Simulation summary

Crystal; Symmetry; Theory; Remark; Result; experimental value
BaCO3; P213; DFT-PBE; -; formation energy -2.22 eV per atom; BaCO3 (witherite, Pnma): formation enthalpy = -2.465 eV/atom (298 K)
cubic AgRhO3; #204; DFT-PBE; -; "largest atomic moment 0.24 μB; magnetisation 0.10 T; size of the spin polarisation at Fermi level 75 %; lead of parallel spins over the best other order 5 meV per magnetic atom"; -
hexagonal RbAlC4; #180; DFT (r2SCAN); -; electronic permittivity by r2SCAN 2.28; -
Li4YbAs2; R-3m; DFT-PBEsol; the magnetic order is undecided; magnetic moment 0.01 μB per atom; -
triclinic CaI2O8; #2; DFT (r2SCAN); -; magnetic moment 0.00 μB per atom; -
orthorhombic LiNb2Se4; #58; r2SCAN+rVV10; -; formation energy -1.17 eV per atom; -
LaAlGe; P-6m2; DFT (r2SCAN); -; volume 23.7 Å³ per atom; LaAlGe (I41md): volume = 23.23 Å³/atom (diffraction)
orthorhombic WOsB4; #59; DFT (r2SCAN); -; magnetic moment 0.00 μB per atom; -